HSE run on scheelite lithium yttrium tetrafluoride finished: computed band gap E_g = 10.33 eV [experiment: band gap 10.3 eV (scheelite, single crystal)]
GGA-PBE run on TcSn2 [I4/mcm, tetragonal] finished: computed band gap E_g = 0.00 eV
HSE06+D3 run on LiSrAs [Pnma, orthorhombic] finished: computed band gap E_g = 1.58 eV
r²SCAN run on Ba2PbSnO6 [Fm-3m, cubic] finished: computed band gap E_g = 0.00 eV
r2SCAN+rVV10 run on BaPdAs2 [Cmcm, orthorhombic] finished: computed band gap E_g = 0.00 eV
r²SCAN run on L12 MnPt3 [Pm-3m, cubic] finished: computed band gap E_g = 0.00 eV
DD-RSH-CAM with spin-orbit coupling run on BaTeS2 [P-421m, tetragonal] finished: computed band gap E_g = 2.17 eV
r2SCAN+rVV10 run on RbAg2PS4 [I-42m] finished: computed band gap E_g = 1.56 eV
r2SCAN+rVV10 run on Nb3Mo3SnSi [R3] finished: computed band gap E_g = 0.00 eV
HSE run on ThZr(CN2)N2 [R3m, rhombohedral] finished: computed band gap E_g = 2.57 eV
HSE run on KBH4 [P63mc] finished: computed band gap E_g = 7.44 eV
HSE run on RbBrClF [P21/m, monoclinic] finished: computed band gap E_g = 3.97 eV
HSE run on Rb2NaBiF6 [Fm-3m, cubic] finished: computed band gap E_g = 6.36 eV
r²SCAN run on GaNbTe [P4/nmm, tetragonal] finished: computed band gap E_g = 0.00 eV
rev-vdW-DF2 run on NbO2(OCN) [P21/m] finished: computed band gap E_g = 2.37 eV
HSE run on K3AuSO4 [P-43m] finished: computed band gap E_g = 4.22 eV
r²SCAN run on LiC2O2 [I-4, tetragonal] finished: computed band gap E_g = 2.56 eV
vdW-DF3-opt2 run on NbSCl [Pmmn, orthorhombic] finished: computed band gap E_g = 0.00 eV
r²SCAN run on SrBi2Te4 [R-3m] finished: computed band gap E_g = 1.06 eV
G0W0 with spin-orbit coupling run on RbMgPS4 [I222, orthorhombic] finished: computed band gap E_g = 5.21 eV
HSE run on Y4N2S3 [P-3m1] finished: computed band gap E_g = 2.37 eV
HSE run on orthorhombic CsPbCl3 [Pnma] finished: computed band gap E_g = 3.18 eV
HSE run on Sr2HgAs2 [Pmmn, orthorhombic] finished: computed band gap E_g = 0.57 eV
HSE run on RuSi2 [Cmce, orthorhombic] finished: computed band gap E_g = 1.12 eV
GW (G₀W₀@r2SCAN) run on ordered W0.5Mo0.5Te2 [P-6m2, hexagonal], start: r²SCAN finished: computed band gap E_g = 1.12 eV
r²SCAN run on scandium orthoaluminate [P63/mmc, hexagonal] finished: computed band gap E_g = 4.58 eV
r²SCAN run on NiPtZn2 [Pmmm] finished: computed band gap E_g = 0.00 eV
HSE run on CsKO [P4/nmm, tetragonal] finished: computed band gap E_g = 2.89 eV
r²SCAN run on LiPt2Zn [Fm-3m, cubic] finished: computed band gap E_g = 0.00 eV
DD-r2SCANH with spin-orbit coupling run on lead(II) selenate [Pmn21, orthorhombic] finished: computed band gap E_g = 5.60 eV [experiment: PbSeO4 (P21/c): band gap 4.3 eV (powder, diffuse reflectance)]
r2SCAN+rVV10 run on Rb3TaSe4 [Pnma] finished: computed band gap E_g = 2.63 eV
an optimally tuned hybrid with spin-orbit coupling run on Rb2PdC2 [P-3m1, trigonal] finished: computed band gap E_g = 2.88 eV [experiment: optical gap 2.77 eV (at the absorption edge's inflection point, at an unstated temperature, by diffuse reflectance, on a powder)]